Simulation summary

## BaSrZn2Cl8 [I-4]
PET-OMat-S (machine-learned potential) results
bulk modulus B: 30 GPa

## monoclinic HfTi2Zn2Al2 [C2/m]
SevenNet-0 (machine-learned potential) results
bulk modulus B: 103 GPa

## BaMnAlIn2 [P4/mmm]
PET-OMat-S (machine-learned potential) results
bulk modulus B: 48 GPa

## Na2Li2IrO4 [C2/m]
PET-OMat-S (machine-learned potential) results
bulk modulus B: 73 GPa

## monoclinic CoMnNi4 [Pm]
PET-OMat-S (machine-learned potential) results
bulk modulus B: 141 GPa

## SrCoInO6 [P-31c]
PET-OMat-S (machine-learned potential) results
bulk modulus B: 74 GPa

## tetragonal Fe5Mn3 [I4/mmm]
MEAM (force field) results
bulk modulus B: 154 GPa

## orthorhombic Mg5Ir6Al [Immm]
r2SCAN meta-GGA results
bulk modulus B: 169 GPa

## orthorhombic CoRu2 [Cmcm], constrained to the CoNi2 lattice
DFT (PBEsol) results
bulk modulus B: 660 GPa

## Mg3AlB8 [P6/mmm]
SG4 results
bulk modulus B: 165 GPa

## trigonal Rb2Sn2SbBi [P3m1]
r2SCAN meta-GGA results
bulk modulus B: 23 GPa

## Pd2In3Bi [Fmm2]
r2SCAN meta-GGA results
bulk modulus B: 86 GPa

## tetragonal VMnAl2 [P4/mmm]
SevenNet-0 (machine-learned potential) results
bulk modulus B: 121 GPa

## tetragonal K5PdAgO2 [P4/mmm]
MACE-MPA-0 (machine-learned potential) results
bulk modulus B: 16 GPa

## LaPtSn2Si [I4mm]
PET-OMat-S (machine-learned potential) results
bulk modulus B: 85 GPa

## orthorhombic AlNb2Mo [Immm]
r2SCAN meta-GGA results
bulk modulus B: 178 GPa

## MnGaB [Cmmm]
MACE-MPA-0 (machine-learned potential) results
bulk modulus B: 159 GPa

## Sn3GeSe4 [R3m]
DFT (PBEsol) results
bulk modulus B: 47 GPa

## rock-salt InP, pressurized to 1 GPa
MACE-MPA-0 (machine-learned potential) results
bulk modulus B: 87 GPa
measured: InP (NaCl, Fm-3m): bulk modulus 130 GPa (high-pressure phase, extrapolated to zero pressure, ADXD)

## monoclinic Cr2Ta2C3 [C2/m]
DFT (PBEsol) results
bulk modulus B: 269 GPa

## HfTiO4 [Pm]
HSEsol results
bulk modulus B: 260 GPa
measured: HfTiO4 (columbite-type (alpha-PbO2), disordered cations, Pbcn): bulk modulus 147 GPa (ceramic, 300 K, high-pressure x-ray diffraction)

## cubic TiBi [P2_13], constrained to the ZrBi lattice
HSE12 results
bulk modulus B: 50 GPa

## orthorhombic ordered InP0.2As0.8 [Imm2]
DFT (PBEsol) results
bulk modulus B: 58 GPa

## orthorhombic MnNiSn [Cmcm]
PET-OMat-S (machine-learned potential) results
bulk modulus B: 100 GPa

## cubic Co4CuIn [F-43m]
MACE-MPA-0 (machine-learned potential) results
bulk modulus B: 153 GPa

## tetragonal Fe4Al3 [I4/mmm]
PET-OMat-S (machine-learned potential) results
bulk modulus B: 119 GPa

## orthorhombic CrCl2 [Cmc2_1]
rVV10 results
remark: not the ground state
bulk modulus B: 22 GPa

## alpha-U
r2SCAN meta-GGA results
bulk modulus B: 162 GPa
measured: bulk modulus 116 GPa (polycrystal, 298 K, γ-extruded)

## trigonal IrTeF [P3m1]
rev-vdW-DF2 results
bulk modulus B: 60 GPa

## tetragonal NbCu2 [I4/mmm]
SG4 results
bulk modulus B: 172 GPa

## SrCaSe4 [C2/m]
DFT (PBEsol) results
bulk modulus B: 48 GPa

## monoclinic Mn2Pt3Ni2 [Cm]
MACE-MPA-0 (machine-learned potential) results
bulk modulus B: 179 GPa